Compound; Space group; System; observed; Theory; Remark; Result
Sc2ZrN; Immm; -; -; r2SCAN; -; "γ (most stable face and termination, N-rich limit) 1.39 J m⁻²; Φ (lowest-energy face, lowest-energy termination, N-rich limit) 3.27 eV"
Y5Ru2O12; C2/m; -; -; r2SCAN; -; "theoretical density 5.60 g/cm^3; energy above the lowest-energy combination of other phases -27 meV atom⁻¹; atomization energy per atom 6.55 eV atom⁻¹"
La5Pb4; Pnma; -; -; r²SCAN+rVV10; the magnetic order is undecided; net spin moment 0.1 μB/atom
BaYCuS3; Cmcm; -; -; the study of doping limits (r²SCAN, against HSE06's band edges); -; "n-type dopability limit below the conduction-band minimum (CBM) 0.36 eV; p-type pinning energy relative to the VBM -0.33 eV; doping limit (lesser of n-type and p-type) -0.33 eV"
Cs12SrHg11Sb12Se36; Cm; (110) surface; -; r2SCAN; perhaps lowered by a distortion; surface energy 0.2 J m⁻²
La24Al7SbO48; Cm; -; -; HSE06; -; net spin moment 0.0 μB/atom
ZrOs2; P63/mmc; (10-11) surface; -; r2SCAN; -; surface energy 2.7 J m⁻²
cubic double perovskite Sr2CrTaO6; -; -; -; HSE06; -; "maximum on-site magnetic moment 2.40 μB; saturation magnetization 0.00 T; energy gain of the FM state over the most stable alternative spin configuration -19 meV per magnetic atom"
Ir3Si5; P21/c; interstitial Al atom; -; r²SCAN, against HSE06's band edges; -; depth of the defect's deepest level from the nearer band edge 0.65 eV
Ba15Hf16GeO48; R3m; -; -; PBEsol; -; net spin moment 0.0 μB/atom
Mg2HfIr5B2; P4/mbm; -; -; PBEsol; -; net spin moment 0.0 μB/atom
Hf2Ti3Si4; P21/c; (20-1) surface; -; r2SCAN; -; surface energy 2.3 J m⁻²
Co2ZnGe; Fm-3m; (110) surface; -; r2SCAN; -; surface energy 1.5 J m⁻²
(100) antiperovskite Mn3ZnN surface; -; -; -; r2SCAN; on the MnZn side of (100), next to Mn; "r²SCAN barrier height Eb for dissociative chemisorption of gaseous H2 0.171 eV; energy of the H2 dissociation transition state with the r2SCAN functional 0.17 eV"
InHf6N4; Cmcm; -; -; r2SCAN; -; "γ (most stable face and termination, N-rich limit) 1.20 J m⁻²; Φ (lowest-energy face, lowest-energy termination, N-rich limit) 4.04 eV"
wurtzite ZnS; P63mc; -; volume 19.81 Å³/atom (diffraction); r2SCAN; -; mean atomic volume 20 A^3/atom
Pd4Ag3; R-3m; -; -; r2SCAN; -; "shear modulus μ 50 GPa; Young's modulus 134 GPa"
La3MgCu3; Cmcm; -; -; r2SCAN; -; net spin moment 0.0 μB/atom
BeO; F-43m; -; BeO (P63mc): formation enthalpy -609.4 kJ/mol, or -3.158 eV/atom (298 K, Kubaschewski thermochemical tables); r2SCAN; -; enthalpy of formation -3.0 eV atom⁻¹
InMo7(P2O7)8; P-1; -; -; r²SCAN+U; -; calculated energy gap 1.0 eV
(100) TiMnBe4 surface; F-43m; -; -; r2SCAN; -; surface energy 2.8 J m⁻²
LiInTeS; I212121; -; -; r²SCAN+rVV10; -; net spin moment 0.0 μB/atom
CoN (cobalt mononitride); F-43m; spin-restricted; -; r2SCAN; -; enthalpy of formation 0.1 eV atom⁻¹
Zr4RhGa; I422; -; -; r2SCAN; -; "shear modulus μ 38 GPa; Young's modulus 104 GPa"